First-principles data

When Tm (P63/mmc) is measured, a = 3.537, c = 5.562 Å (hcp, 293 K). r2SCAN+D4 gives hcp Tm (#194) a length of lattice vector a of 3.520 Å and a c of 5.649 Å.
LDA gives monoclinic K₃YF₆ a ΔE_f of -3.5 eV/atom.
PBE gives Sr(OH)2 (Pnma) a volume per atom of 12 Å3/atom.
In experiments on CaTiO3 (perovskite, orthorhombic, Pnma), the formation enthalpy is -1661 kJ/mol (298 K). revTPSS predicts that cubic CaTiO₃ (#221) has a ΔE_f of -3.2 eV/atom.
PBE predicts that C14 HfAl₂ (#194) has a volume per atom of 17 Å3/atom.
RPBE gives GdAs (Fm-3m) a net magnetic moment μ of 3.5 μ_B/atom.
HSE06+D3 gives the tin fluoride SnF₄ (#139) a theoretical band gap of 5.8 eV.
Measurements on BN (F-43m) find a = 3.615 Å (cubic (fcc)). BEEF-vdW predicts that cubic BN has a length of lattice vector a of 3.627 Å.
MS2 gives Hg₇InS₆Cl₅ (#2) a length of lattice vector a of 7.491 Å, a unit-cell parameter b of 10.677 Å, a c of 13.840 Å, a unit-cell parameter α of 109.44 degrees, a lattice parameter β of 105.81 degrees and an angle between the a and b axes of 92.79 degrees.
PBE0 predicts that YAB (YAl₃(BO₃)₄) has a ΔE_f of -3.0 eV/atom.
B3LYP predicts that the zinc molybdenum oxide ZnMoO₄ (#2) has a length of lattice vector a of 7.058 Å, a unit-cell parameter b of 8.512 Å, a c of 10.043 Å, a unit-cell parameter α of 99.52 degrees, a lattice parameter β of 106.03 degrees and an angle between the a and b axes of 102.28 degrees.
BLYP predicts that Bi₃(TeO₆)(BO₃) (#173) has a ΔE_f of -1.4 eV/atom.
Experiment gives Ba2ZnV2O8 (P21/c) a volume of 15.12 Å³/atom (diffraction). rev-vdW-DF2 gives the barium zinc vanadium oxide Ba₂ZnV₂O₈ (#14) a volume per atom of 15 Å3/atom.
AM05 predicts that rock-salt YbS (#225) has a rigidity modulus μ of the isotropic aggregate of 56.4 GPa, a polycrystalline Young's modulus E of 133 GPa, an isotropic transverse contraction ratio of 0.177, an elastic tensor component C11 of 188 GPa, an elastic tensor component C12 of 8.9 GPa and an elastic tensor component C13 of 8.9 GPa.
When Li2MoO3(TeO3) (P21/c) is measured, the volume is 12.17 Å³/atom (293 K, diffraction). MS2 gives Li₂MoO₃(TeO₃) (#14) a volume per atom of 12 Å3/atom.
PBEsol, Reuss's bound, as under hydrostatic pressure gives 1T-TiSe₂ (#164) a compression modulus of 30 GPa.
In experiments on ZrPd (Cm), the formation enthalpy is -122.6 kJ/mol (high-temperature mixing calorimetry at 1400 K). HSE06+D3 gives ZrPd intermetallic (#63) a ΔE_f of -0.8 eV/atom.
HSEsol gives ferroelectric Sn₂P₂S₆ a ΔE_f of -0.4 eV/atom.
revPBE predicts that orthorhombic YFeO₃ has a high-frequency dielectric constant of 10.2.
r2SCAN+rVV10 predicts that FeSi-type OsSi has a cohesion energy of 7.08 eV/atom.
PBE0 predicts that hexagonal La₂O₂S (structure from r2SCAN relaxation) has a theoretical direct band gap of 5.13 eV.
When Co2MnSi (Fm-3m) is measured, the formation enthalpy is -169 kJ/mol (at 298 K, by direct synthesis calorimetry). PBE0 gives Heusler Co₂MnSi a ΔE_f of -0.4 eV/atom.
Experimentally, SrIn2O4 (Pnma) has a volume of 13.10 Å³/atom (diffraction). r2SCANh predicts that SrIn2O4 (Pnma) has a volume per atom of 13 Å3/atom.
vdW-DF-cx predicts that the rubidium gold iodide RbAuI₃ (#12) has a theoretical direct band gap of 0.44 eV.